compound & space group & functional & formation energy [eV per atom] & expt. \\
\hline
Ti₂SiN & P6₃/mmc & GGA-PBEsol & -1.37 & - \\
NiAs-type PtSb & P6₃/mmc & r2SCAN meta-GGA & -0.44 & formation enthalpy = -105 kJ/mol (298.15 K, direct synthesis calorimetry) \\
Cu2GaAlO4 & P2/m & r2SCAN+rVV10 & -1.93 & - \\
LaPt₂Al₂ & P4/nmm & r2SCAN meta-GGA & -1.20 & - \\